MgZnSiO4 (I212121) by SevenNet-l3i5 (machine-learned potential) => volume 11.7 Å³ per atom
hcp Ni (P63/mmc), +1.6% uniaxial strain along [1-100], other dimensions held by MACE-MPA-0 (machine-learned potential) (remark: without LO-TO splitting) => highest zone-center phonon frequency 277 cm⁻¹
HfGe2SiO8 (C2) by PET-OMat-S (machine-learned potential) => volume 17.9 Å³ per atom
In₂Mg₃GeO₈ (Cm, No. 8) by DFT (PBEsol) (remark: doubtful) => hole mass (harmonic mean over directions) 4.259 m_e
Sn₂Ag₅Pd (Pmm2, No. 25), +2% biaxial strain in the (100) plane by DFT (PBE) => volume 19.2 Å³ per atom
Sm3CoAlS7 (P63) by DFT (PBE) => volume 21.1 Å³ per atom
cubic stannic oxide (Pa3̄, No. 205), -2% biaxial strain in the (111) plane by DFT (PBE) => volume 11.3 Å³ per atom [experiment: unstrained SnO2 (P42/mnm): volume 11.92 Å³/atom (diffraction)]
rubidium fluoride, 2D form, on the lattice of CsF by HSE06 hybrid DFT => ionization potential 7.20 eV
Co₃Al (Pm3̄m, No. 221) by r2SCAN meta-GGA => density of states within about 0.2 eV of the Fermi level 0.552 states/eV per atom, mean Fermi velocity 3.158 10⁵ m/s, spin polarisation near the Fermi level -38.61 %, largest spin moment on one atom 1.574 μB
InScBN₃ (P3̄m1, No. 164) by PET-OMat-S (machine-learned potential) (remark: without LO-TO splitting) => highest zone-center phonon frequency 1048 cm⁻¹
GeCr₂SiS₆ (R3, No. 146) by rVV10 (remark: not the ground state) => lowest optical phonon at the zone centre (negative if imaginary) 125.2 cm⁻¹
CaCr2O4 (Fd-3m), no spin by DFT (PBEsol) => volume 11.1 Å³ per atom [experiment: CaCr2O4 (Pmmn): volume 11.79 Å³/atom (diffraction)]
Mo7Ag (C2/m), +1% biaxial strain in the (001) plane by PET-OMat-S (machine-learned potential) => energy relative to the unstrained cell 3.410 meV/atom, mean in-plane stress, positive in tension 3.402 GPa
TiHfN₂ (P4/mmm, No. 123) by PET-OMat-S (machine-learned potential) => elastic constant C44 111.3 GPa, Poisson's ratio (Hill average) 0.272, longitudinal speed of sound in a polycrystal 6.769 km/s, transverse speed of sound in a polycrystal 3.791 km/s, elastic Debye temperature 568.6 K
Pt₃Ti₃Ge₂Si (P3m1, No. 156), +1% biaxial strain in the (0001) plane, other dimensions held by GLLB-SC => calculated band gap 1.36 eV
In₂Ni₃Cu (P6̄m2, No. 187), -0.5% biaxial strain in the (0001) plane by DFT (PBEsol) => lattice constant a 5.060 Å, lattice constant c 4.135 Å, density 8.499 g/cm³, mean distance to the nearest neighbour 2.481 Å, shortest distance from In to its first shell of neighbours 2.531 Å, longest distance from In to its first shell of neighbours 2.565 Å
BaPtP (P213), -3% uniaxial strain along [111] by vdW-DF-C09 => density of states within about 0.4 eV of the Fermi level 0.399 states/eV per atom
AlIn₂Sc₂N₅ (R3m, No. 160) by r²SCAN+rVV10 (remark: doubtful: it includes the strain energy of another functional's geometry) => formation energy -1.16 eV per atom
AlSc4N5 (R-3m), -1% biaxial strain in the (0001) plane by DFT (PBE) (remark: doubtful: the gap is so narrow that the bands may be inverted) => mean electron effective mass 0.26 electron masses
scandium aluminate (R3m, No. 160) by MACE-MPA-0 (machine-learned potential) => volume 10.6 Å³ per atom [experiment: ScAlO3 (Pnma): volume 9.30 Å³/atom (283 K, diffraction)]
ZrHfCl₈ (P2, No. 3), +1.5% biaxial strain in the (001) plane by rev-vdW-DF2 (remark: doubtful) => mean electron effective mass 6.69 electron masses
GaInN₂ (P3m1, No. 156) by PET-OMat-S+D3(BJ) (machine-learned potential) => lowest optical phonon at the zone centre (negative if imaginary) 109.5 cm⁻¹
MoGeC2 (P3m1), +3% uniaxial strain along [0001] by r2SCAN meta-GGA => density of states within about 0.2 eV of the Fermi level 0.428 states/eV per atom
Ge5Si11 (Pm) by r2SCAN meta-GGA => shortest distance from Ge to its first shell of neighbours 2.384 Å, longest distance from Ge to its first shell of neighbours 2.450 Å